Simulation summary

formula & symmetry & case & functional & remark & result & measured \\
\hline
Cs2TiI3Cl3 & Fmm2 & - & DFT-PBEsol & - & ΔEf -1.63 eV per atom & - \\
Nb2Ru7 & C2/m & - & PET-OMat-S (machine-learned potential) & without LO-TO splitting & highest optical phonon frequency at Γ 335 cm⁻¹ & - \\
orthorhombic Cd2PbSSe2 & Imm2 & - & TPSS & - & V/N 31.8 Å³/atom & - \\
orthorhombic H5PCl2 & Imm2 & - & PBEsol+D3 & doubtful & directionally averaged hole effective mass (harmonic mean) 1.566 mₑ & - \\
tetragonal MgZn2HgTe4 (magnesium zinc mercury telluride) & I-4 & - & DFT-HSE06 & - & ΔEf -0.62 eV per atom & - \\
Co2MnPd & P4/nmm & - & PET-OMat-S (machine-learned potential) & - & bulk modulus 152 GPa & - \\
18R-ZnS & R3m & - & DFT (LDA) & - & V/N 19.0 Å³/atom & ZnS (16-layer polytype, P63mc): volume 19.78 Å³/atom (diffraction) \\
cubic CaLa2O4 (calcium lanthanum oxide) & Fd-3m & - & DFT-PBEsol & without LO-TO splitting & highest optical phonon frequency at Γ 480 cm⁻¹ & - \\
fcc Ni & - & -0.75% [111] uniaxial strain & DFT-r2SCAN & - & lattice constant a 3.473 Å; calculated density 9.305 g/cm^3; average distance from each atom to its closest neighbor 2.448 Å; minimum first-shell distance around Ni 2.448 Å; maximum first-shell Ni–neighbour separation r_max 2.464 Å; mean transverse strain ε_trans 0.177 % & unstrained Ni (Fm-3m): a = 3.52 Å, density 8.9 g/cm³ (fibre) \\
monoclinic AuAgCaGeS4 & C2 & - & PET-OMAD-S+D3(BJ) (machine-learned potential) & without LO-TO splitting & highest optical phonon frequency at Γ 402 cm⁻¹ & - \\
tetragonal ordered Mg1.5Hg0.5Au & P4/mmm & lattice parameters set to Mg3IrAu2 values & DFT (LDA) & - & mean density of states in a window of roughly ±0.2 eV centred on EF 0.256 states/eV per atom & - \\
Mg3S2Se & R3m & - & HSE12s & - & computed lowest direct band-gap energy E_dir 3.883 eV; directionally averaged hole effective mass (harmonic mean) 0.690 mₑ & - \\